Computed values

formula & space group & system & observed & theory & result \\
\hline
Pb3O4 & P21/c & - & Pb3O4 (Pbam): volume 18.21 Å³/atom (240 K, diffraction) & DFT (LDA) & volume 17 Å³/atom \\
Co$_{2}$CeMgP$_{2}$ & No. 164 & - & - & PBEsol+SOC & density of states within about 0.2 eV of the Fermi level 1.415 states/eV per atom \\
Pt$_{8}$Mn & No. 139 & under +6.75% shear between [100] and [001] & - & DFT-r2SCAN & net magnetic moment 0.6 μB/atom \\
VSiW & No. 107 & - & - & SCAN+rVV10 & calculated band gap 0.0 eV \\
GaN & No. 194 & - & GaN (P63mc): volume 11.52 Å³/atom (diffraction) & GFN1-xTB (tight binding) & volume 11 Å³/atom \\
ScPtAs & F-43m & - & - & DFT-PBEsol & longitudinal speed of sound in a polycrystal 4.617 km/s; transverse speed of sound in a polycrystal 2.303 km/s; elastic Debye temperature 289.0 K \\
Al$_{3}$Cu$_{4}$Ru & No. 156 & - & - & MACE-MPA-0 (machine-learned potential) & bulk modulus 122 GPa \\
Cu$_{4}$ZrLi & No. 216 & under +3% shear between [110] and [001] & - & DFT-r2SCAN & mean distance to the nearest neighbour 2.550 Å; shortest distance from Cu to its first shell of neighbours 2.404 Å; longest distance from Cu to its first shell of neighbours 2.493 Å \\
Sn$_{2}$Pd & No. 225 & - & - & DFT-r2SCAN & lattice constant a 6.488 Å; density 8.364 g/cm³; mean distance to the nearest neighbour 2.809 Å; mean distance from Sn to its 4 nearest neighbours 2.809 Å \\
Ga5AlPAs5 & P3m1 & - & - & DFT-r2SCAN & lattice constant a 3.970 Å; lattice constant c 19.64 Å; density 4.838 g/cm³; mean distance to the nearest neighbour 2.428 Å \\
Co$_{3}$MnRh$_{2}$Ti$_{6}$ & No. 107 & - & - & MACE-MPA-0 (machine-learned potential) & bulk modulus 167 GPa \\
Al$_{2}$ZrSi & No. 63 & - & - & rev-vdW-DF2 & formation energy -0.4 eV/atom \\